Calculated properties

[DFT-LDA] TiTaC2 (Pmmn), +2.4% uniaxial strain along [100], other dimensions held: average DOS within approximately ±0.2 eV of the Fermi level = 0.310 states/eV per atom
[GGA-PBEsol] PtGe (P213): average DOS within approximately ±0.2 eV of the Fermi level = 0.302 states/eV per atom
[RPBE] CuInAsCl, sheet (remark: doubtful): average DOS within approximately ±0.2 eV of the Fermi level = 0.524 states/eV per atom
[AM05] B2 YAu: average DOS within approximately ±0.2 eV of the Fermi level = 0.606 states/eV per atom, average v_F = 6.049 10⁵ m/s, Hill-averaged shear modulus G_H = 40.67 GPa, aggregate Young's modulus Y (VRH) = 108.0 GPa, single-crystal elastic constant C11 = 151.0 GPa, single-crystal elastic constant C12 = 80.62 GPa
[GGA-PBEsol] Zr5C2N3 (R-3m), at the lattice parameters of Ti5C2N3 (remark: doubtful): average DOS within approximately ±0.2 eV of the Fermi level = 0.206 states/eV per atom
[GGA-PBE] Fe2AlB2 MAB phase, +1% biaxial strain in (100), no Poisson relaxation: average DOS within approximately ±0.2 eV of the Fermi level = 0.367 states/eV per atom, spin polarisation near the Fermi level = -4.92 %, largest on-site spin moment = 1.397 Bohr magnetons, energy difference ΔE with respect to the unstrained lattice = 2.543 meV per atom, average in-plane stress (tensile positive) = 4.542 GPa; vs measured: unstrained Fe2AlB2 (Cmmm): ordered moment = 1.22 μB (for Fe, 5 K, SQUID saturation magnetization per Fe atom)
[r²SCAN+D3(BJ)] 1T-TiSe2 (P-3m1), +2% biaxial strain in the (0001) plane: average DOS within approximately ±0.2 eV of the Fermi level = 0.214 states/eV per atom, average v_F = 2.650 10⁵ m/s, energy difference ΔE with respect to the unstrained lattice = 6.906 meV per atom, average in-plane stress (tensile positive) = 2.541 GPa
[GGA-PBE] MnFeCo2 (P2/m), +3% uniaxial strain along [100], other dimensions held (remark: doubtful): average DOS within approximately ±0.2 eV of the Fermi level = 0.930 states/eV per atom
[GGA-PBE] B2 NiAl, +0.5% (001) biaxial strain: average DOS within approximately ±0.2 eV of the Fermi level = 0.426 states/eV per atom, average v_F = 7.246 10⁵ m/s, energy difference ΔE with respect to the unstrained lattice = 0.195 meV per atom, average in-plane stress (tensile positive) = 0.559 GPa
[GGA-PBEsol] MoAs (I41md), +0.5% (001) biaxial strain: average DOS within approximately ±0.2 eV of the Fermi level = 0.700 states/eV per atom, average v_F = 3.472 10⁵ m/s, energy difference ΔE with respect to the unstrained lattice = 0.783 meV per atom, average in-plane stress (tensile positive) = 1.614 GPa
[DFT-LDA] Cr3AlN (Pm-3m), on the lattice of Cr3GaN: average DOS within approximately ±0.2 eV of the Fermi level = 1.031 states/eV per atom, Hill-averaged shear modulus G_H = 126.2 GPa, aggregate Young's modulus Y (VRH) = 329.4 GPa, single-crystal elastic constant C11 = 547.3 GPa, single-crystal elastic constant C12 = 147.6 GPa, single-crystal elastic constant C44 = 92.03 GPa
[GGA-PBEsol] Sb2Ga3N5 (R3m): average DOS within approximately ±0.2 eV of the Fermi level = 0.179 states/eV per atom
[r²SCAN] Nb2CoCu (P4/mmm): average DOS within approximately ±0.2 eV of the Fermi level = 0.494 states/eV per atom, average v_F = 4.308 10⁵ m/s, spin polarisation near the Fermi level = 5.90 %, largest on-site spin moment = 1.763 Bohr magnetons
[r²SCAN+rVV10] Sn3C (P3m1): average DOS within approximately ±0.2 eV of the Fermi level = 0.434 states/eV per atom, average v_F = 6.611 10⁵ m/s
[GGA-PBE] WNBr (Cmmm): average DOS within approximately ±0.2 eV of the Fermi level = 0.668 states/eV per atom
[r²SCAN] Sn3Ge2C (P3m1): average DOS within approximately ±0.2 eV of the Fermi level = 0.282 states/eV per atom
[GGA-PBE] ZrHf3N4 (R-3m): average DOS within approximately ±0.2 eV of the Fermi level = 0.307 states/eV per atom
[GGA-PBE] Ag3Cu3SnGe (Pmm2): average DOS within approximately ±0.2 eV of the Fermi level = 0.270 states/eV per atom
[GGA-PBEsol] LaHo3N4 (Pm-3m), on the lattice of YHo3N4: average DOS within approximately ±0.2 eV of the Fermi level = 0.717 states/eV per atom, spin polarisation near the Fermi level = -77.73 %, largest on-site spin moment = 3.849 Bohr magnetons
[GGA-PBE] CoNiGeSi (Pmmm), pressure: 12 GPa: average DOS within approximately ±0.2 eV of the Fermi level = 0.543 states/eV per atom, average v_F = 4.755 10⁵ m/s
[r²SCAN] Ir2Si (P63/mmc), pressure: 20 GPa: average DOS within approximately ±0.2 eV of the Fermi level = 0.421 states/eV per atom
[r²SCAN] HfVSe4 (P2/m): average DOS within approximately ±0.2 eV of the Fermi level = 0.347 states/eV per atom, spin polarisation near the Fermi level = 63.85 %, largest on-site spin moment = 1.411 Bohr magnetons
[GGA-PBE] CsCl-type LiAu (Pm-3m), under +1.2% shear between [001] and [110]: average DOS within approximately ±0.2 eV of the Fermi level = 0.238 states/eV per atom, average v_F = 11.12 10⁵ m/s, energy difference ΔE with respect to the unstrained lattice = 0.243 meV per atom, shear stress component = 0.471 GPa
[GGA-PBEsol] Al2AsN (Cm), +1% biaxial strain in (010), no Poisson relaxation: average DOS within approximately ±0.2 eV of the Fermi level = 0.049 states/eV per atom, energy difference ΔE with respect to the unstrained lattice = 2.068 meV per atom, average in-plane stress (tensile positive) = 2.116 GPa